DFT results

formula & symmetry & theory & volume [Å³ per atom] & lab value \\
\hline
InAl4AgSe8 & P-42m, tetragonal & WC & 25.0 & - \\
Ca6SiGeO2 & Fm-3m, cubic & DFT (PBEsol) & 20.4 & - \\
Co2Au10InSn3 & Cm & DFT (PBEsol) & 17.5 & - \\
ZnTa2Br5Cl & Cm, monoclinic & r²SCAN+D3(BJ) & 23.6 & - \\
η-AuSn4 & Ccce & PET-OMAD-S (machine-learned potential) & 24.8 & AuSn4 (Aea2): volume = 24.84 Å³/atom (diffraction) \\
Ru2TbP2 & I4/mmm, tetragonal & PET-OMat-S (machine-learned potential) & 15.8 & - \\
CuAg4 & Pmmm, orthorhombic & DFT (PBEsol) & 15.7 & - \\
K4AuCuAsP & Cm & MACE-MPA-0 (machine-learned potential) & 28.3 & - \\
EuBaH2Cl2 & Imma, orthorhombic & HSE06 hybrid DFT & 21.4 & - \\
CuAuSr2 & P2_1/m, monoclinic & r2SCAN meta-GGA & 28.8 & - \\
Mg4SiGeO8 & P3m1, trigonal & HSE06 hybrid DFT & 10.7 & - \\
Mg2GeSiO6 & P2_1/c, monoclinic & SevenNet-l3i5+D3(BJ) (machine-learned potential) & 8.7 & - \\
Pd8Rh & I4/mmm, tetragonal & DFT (PBEsol) & 14.4 & - \\
CoAu3Ni3 & Imm2 & PET-OMat-S (machine-learned potential) & 14.0 & - \\
RhCoVNb5 & Pmm2, orthorhombic & r2SCAN meta-GGA & 16.0 & - \\
InCoLa5 & P4/mmm, tetragonal & SevenNet-l3i5 (machine-learned potential) & 30.3 & - \\
Sr3SiN3 & R-3, rhombohedral & DFT (PBEsol) & 17.9 & - \\
Sn2Ge8Se3S3Te4 & Amm2, orthorhombic & r2SCAN meta-GGA & 25.2 & - \\
CdCaC4N4S4 & C2, monoclinic & HSEsol & 19.2 & - \\
GaAlIn2Se3Te & Pm, monoclinic & rev-vdW-DF2 & 28.8 & - \\
Zr3CP & Cmcm, orthorhombic & DFT (PBEsol) & 16.2 & - \\
SrCaGe4O10 & P1 & MACE-MPA-0 (machine-learned potential) & 12.2 & - \\
NiMnSe4 & C2/m, monoclinic & rev-vdW-DF2 & 19.0 & - \\
NbZr5B3C2 & C2/m, monoclinic & DFT (PBEsol) & 14.3 & - \\
Zr4Pb3SrSe12 & Pm, monoclinic & SevenNet-l3i5 (machine-learned potential) & 27.5 & - \\
CrKSeTe & R3m, rhombohedral & SevenNet-0 (machine-learned potential) & 26.7 & - \\
Mg2PbF6 & P-31m & SevenNet-0+D3(BJ) (machine-learned potential) & 14.1 & - \\
FePdP & P4/nmm & DFT (PBEsol) & 12.3 & - \\
Al8Ru3CoTa2Ti2 & Fmm2, orthorhombic & r2SCAN meta-GGA & 15.4 & - \\
CdPb2STe2 & P-3m1, trigonal & DFT (PBEsol) & 28.5 & - \\
antimony sesquioxide & P2_1/c, monoclinic & DFT (PBEsol) & 16.1 & Sb2O3 (Fd-3m): volume = 17.17 Å³/atom (diffraction) \\
AlRuCrHf & F-43m, cubic & MACE-MPA-0 (machine-learned potential) & 15.5 & - \\